Calculated properties

At the DFT (PBEsol) level, weberite-type La₃NbO₇ in Pnma (+1.2% biaxial strain in the (100) plane) shows a volume per atom of 15 A^3/atom. Measurements on unstrained La3NbO7 (Pnma) find a volume of 14.94 Å³/atom (diffraction).